Within DFT (r2SCAN), SnSi₅ in #119 is found to have a unit-cell parameter a of 3.970 Å, a cell length c of 16.94 Å, a calculated density of 3.223 g/cm3, a mean nearest-neighbor separation of 2.408 Å, a shortest Si nearest-neighbour distance of 2.377 Å and a d_max from Si to its first coordination shell of 2.549 Å.
Within DFT (r2SCAN), Ti₃AlC in #221 is found to have a unit-cell parameter a of 4.167 Å, a calculated density of 4.191 g/cm3, a mean nearest-neighbor separation of 2.256 Å, a shortest Ti nearest-neighbour distance of 2.083 Å and a d_max from Ti to its first coordination shell of 2.083 Å. As measured, it has a = 4.16 Å (perovskite).
Within DFT (PBEsol), HfSiC2 in P3m1 is found to have a unit-cell parameter a of 3.357 Å, a cell length c of 5.312 Å, a calculated density of 7.387 g/cm3, a mean nearest-neighbor separation of 1.945 Å, a shortest C nearest-neighbour distance of 1.852 Å and a d_max from C to its first coordination shell of 2.224 Å.
Within DFT (PBEsol), cubic BaCl₂ (at a pressure of 4 GPa) is found to have a unit-cell parameter a of 7.018 Å, a calculated density of 4.002 g/cm3, a mean nearest-neighbor separation of 3.039 Å, a shortest Cl nearest-neighbour distance of 3.039 Å, a d_max from Cl to its first coordination shell of 3.039 Å and a volume change of -9.004 %. Experiment gives BaCl2 (Pnma) at ambient pressure a density of 3.9 g/cm³ (given as relative density). Experiment gives BaCl2 (fluorite, Fm-3m) at ambient pressure a = 7.34 Å.
Within DFT (PBEsol), cubic BAs in F-43m (at 5 GPa) is found to have a unit-cell parameter a of 4.716 Å, a calculated density of 5.429 g/cm3, a mean nearest-neighbor separation of 2.042 Å, a shortest As nearest-neighbour distance of 2.042 Å, a d_max from As to its first coordination shell of 2.042 Å and a volume change of -3.270 %. When BAs (F-43m) at ambient pressure is measured, a = 4.777 Å. When BAs (zincblende, F-43m) at ambient pressure is measured, the density is 5.22 g/cm³ (300 K).
Within DFT (PBEsol), rock-salt NaBr is found to have a unit-cell parameter a of 5.931 Å, a calculated density of 3.276 g/cm3, a mean nearest-neighbor separation of 2.965 Å and an average nearest-neighbor distance around Br (CN = 6) of 2.965 Å. When it is measured, a = 5.96 Å (cubic, single crystal) and the density is 3.2 g/cm³ (NaCl structure).
Within PBE+D3(BJ), CdCl2 in R-3m is found to have a unit-cell parameter a of 3.864 Å, a cell length c of 17.56 Å, a calculated density of 4.021 g/cm3, a mean nearest-neighbor separation of 2.657 Å, a shortest Cl nearest-neighbour distance of 2.657 Å and a d_max from Cl to its first coordination shell of 2.657 Å. Experiment gives it a = 3.85, c = 17.46 Å (CdCl2 type) and a density of 4.049 g/cm³ (C19).
Within DFT (PBEsol), Na₂HgO₂ in #139 ((001)-plane biaxial strain: -3%) is found to have a unit-cell parameter a of 3.306 Å, a cell length c of 13.42 Å, a calculated density of 6.305 g/cm3, a mean nearest-neighbor separation of 2.133 Å and a relative change in the (001) interplanar spacing of 0.881 %. In the lab, unstrained Na2HgO2 (I4/mmm) shows a = 3.413, c = 13.3 Å (diffraction).
Within PBE+D3(BJ), 2H-SnS2 in P-3m1 (at 1 GPa) is found to have a unit-cell parameter a of 3.655 Å, a cell length c of 5.642 Å, a calculated density of 4.651 g/cm3, a mean nearest-neighbor separation of 2.576 Å, a shortest Sn nearest-neighbour distance of 2.576 Å and a d_max from Sn to its first coordination shell of 2.576 Å. As measured, SnS2 (CdI2 type, P-3m1) at ambient pressure has a = 3.639, c = 5.884 Å. As measured, SnS2 (P-3m1) at ambient pressure has a density of 4.5 g/cm³ (288 to 298 K).
Rb2PdF6 in Fm-3m was studied in DFT (r2SCAN), where its unit-cell parameter a equals 8.515 Å, its calculated density equals 4.210 g/cm3 and its mean nearest-neighbor separation equals 2.166 Å. When Rb2PdF6 (Fm-3m) is measured, a = 8.57 Å (cubic, X-ray powder diffraction).
Within DFT (PBEsol), B2 MgTl is found to have a unit-cell parameter a of 3.616 Å, a calculated density of 8.029 g/cm3, a mean nearest-neighbor separation of 3.132 Å and an average nearest-neighbor distance around Tl (CN = 8) of 3.132 Å. Experimentally, MgTl (Pm-3m) has a = 3.64 Å (cP2).
rock-salt ZrN in Fm-3m (at 7.5 GPa) was studied in DFT (PBEsol), where its unit-cell parameter a equals 4.513 Å, its calculated density equals 7.606 g/cm3, its mean nearest-neighbor separation equals 2.256 Å, its shortest Zr nearest-neighbour distance equals 2.256 Å, its d_max from Zr to its first coordination shell equals 2.256 Å and its volume change equals -2.599 %. Measurements on ZrN (Fm-3m) at ambient pressure find a density of 7.32 g/cm³ (theoretical density). Measurements on ZrN (fcc, Fm-3m) at ambient pressure find a = 4.577 Å.